Simulation summary

r²SCAN gives Li2Ba3O4 (C2/c) a cell volume per atom of 16.6 Å³/atom.
r²SCAN predicts that CuMo3S3 (P63/mmc) has a cell volume per atom of 20.9 Å³/atom.
rev-vdW-DF2 predicts that LiSr2Pt3 (R-3m) has a cell volume per atom of 19.8 Å³/atom.
r2SCAN+rVV10 predicts that CsLuZn3Se5 (R3m) has a cell volume per atom of 25.6 Å³/atom.
PBE predicts that SiAs2O5 (P-421m) has a cell volume per atom of 22.5 Å³/atom.
PBE predicts that UVN2 (Pnma) has a cell volume per atom of 11.5 Å³/atom. As measured, it has a volume of 11.57 Å³/atom (diffraction).
r2SCAN+rVV10 gives RbKSn2I6 (R3) a cell volume per atom of 44.9 Å³/atom.
r²SCAN gives GdMgTl (P-62m) a cell volume per atom of 25.9 Å³/atom.
r2SCAN+rVV10 predicts that RbAu2Br7 (C2/c) (nonmagnetic calculation) has a cell volume per atom of 31.5 Å³/atom.
r2SCAN+rVV10 predicts that SrCl2·2H2O (C2/c) has a cell volume per atom of 13.1 Å³/atom. In the lab, it shows a volume of 13.43 Å³/atom (300 K, diffraction).
r²SCAN predicts that La3Co4Ge4 (I4/mmm) has a cell volume per atom of 19.3 Å³/atom.
r²SCAN gives Mn6FeAlSi2 (Cmcm) a cell volume per atom of 12.9 Å³/atom.
r²SCAN predicts that CeCo3Ni2 (P6/mmm) has a cell volume per atom of 13.7 Å³/atom.
r2SCAN+U gives AgMn(SO4)2 (P-1) a cell volume per atom of 12.6 Å³/atom.
r²SCAN gives LaMg2H7 (P41212) a cell volume per atom of 10.6 Å³/atom.
r2SCAN+rVV10 predicts that TiTeI (C2/m) has a cell volume per atom of 30.2 Å³/atom.
r²SCAN predicts that Li2TiV3O8 (R-3m) has a cell volume per atom of 10.1 Å³/atom.
HSE06 predicts that Rb2Mg2O3 (I213) has a cell volume per atom of 22.3 Å³/atom.
HSE06 predicts that Hf7Ti3O20 (P-1) has a cell volume per atom of 11.1 Å³/atom.
r²SCAN gives KTlSe2 (I-42d) a cell volume per atom of 34.1 Å³/atom.
r²SCAN predicts that KPtTaTe3 (Cmcm) has a cell volume per atom of 28.0 Å³/atom.
r²SCAN gives CaAu3Ge2 (Imma) a cell volume per atom of 20.4 Å³/atom.
PBE predicts that CsHf2Se4 (P2/m) (no spin) has a cell volume per atom of 31.8 Å³/atom.
r2SCAN+rVV10 gives BaNiSi2O6 (I4/mmm) a cell volume per atom of 13.4 Å³/atom.